Computed values

Compound & Symmetry & Theory & Longitudinal speed of sound [km/s] & Transverse speed of sound [km/s] & Debye temperature [K] & experiment \\
\hline
C40 vanadium disilicide & - & rev-vdW-DF2 & 8.93 & 5.64 & 791 & longitudinal speed of sound 8.757 km/s (ultrasonic), transverse speed of sound 5.535 km/s (ultrasonic), Debye temperature 560 K (calorimetric) \\
hcp Cd & P63/mmc & revPBE & 2.47 & 1.14 & 131 & longitudinal speed of sound 2800 m/s (typical value), transverse speed of sound 1.5 km/s (polycrystal, 293 K), Debye temperature 209 K (A3) \\